First-principles data

1. MgCdZnSe3 (magnesium cadmium zinc selenide) (Imm2): PBEsol volume 26 Å³/atom
2. PdRh3Ni4As2P2 (I4mm): PET-OMat-S (machine-learned potential) volume 13 Å³/atom
3. FeB4 (P63/mmc): PET-OMat-S (machine-learned potential) volume 7 Å³/atom [measured: FeB4 (Pnnm): volume = 7.28 Å³/atom (diffraction)]
4. SnCdBeSiP4 (I-4): r2SCAN volume 21 Å³/atom
5. La5Ga2 (C2/c): r²SCAN+D3(BJ) volume 30 Å³/atom
6. Mo2Nb4ZrHfB8 (P2/m): r2SCAN volume 12 Å³/atom
7. La2Au2Cu3Pt (Cm): r2SCAN volume 20 Å³/atom
8. In3AlGa4As6Sb2 (Cm): PBEsol volume 26 Å³/atom
9. Co4CN (Fdd2): PBEsol volume 9 Å³/atom
10. AgLi2AsSeS3 (Cm): PBEsol volume 21 Å³/atom
11. Mg2Nb2O7 (C2/m): SevenNet-0 (machine-learned potential) volume 14 Å³/atom
12. A15 trimolybdenum silicide: PET-OMat-S (machine-learned potential) volume 15 Å³/atom [measured: volume = 14.58 Å³/atom (diffraction)]
13. In2Te (Cmcm): PBEsol volume 29 Å³/atom
14. AlInO2 (aluminum indium oxide) (I4mm): WC volume 15 Å³/atom
15. tungsten tetraboride (Immm): PBEsol volume 8 Å³/atom [measured: WB4 (P63/mmc): volume = 7.42 Å³/atom (diffraction)]
16. Sc6Al2O (scandium aluminum oxide) (Fm-3m): SCAN+rVV10 volume 19 Å³/atom
17. La2H4BrCl (P2/m): PET-MAD-S 1.6+D3(BJ) (machine-learned potential) volume 18 Å³/atom
18. Hf4RhIn intermetallic (P4/mmm): PET-OMat-S (machine-learned potential) volume 21 Å³/atom
19. magnesium aluminium oxide spinel (Fd-3m): r2SCAN volume 9 Å³/atom [measured: volume = 9.45 Å³/atom (diffraction)]
20. VPt2SSe5 (Cm): r²SCAN+D3(BJ) volume 21 Å³/atom
21. BiYSb4O8BrCl (I4mm): SG4 volume 16 Å³/atom
22. BaGa4O7 (barium gallium oxide) (P63/m): MACE-MPA-0 (machine-learned potential) volume 13 Å³/atom
23. Cd2Pb8Te3SSe6 (Pm): PET-OMat-S (machine-learned potential) volume 30 Å³/atom
24. BaPtSi3 (barium platinum silicide) (I4mm): PET-OMAD-S (machine-learned potential) volume 19 Å³/atom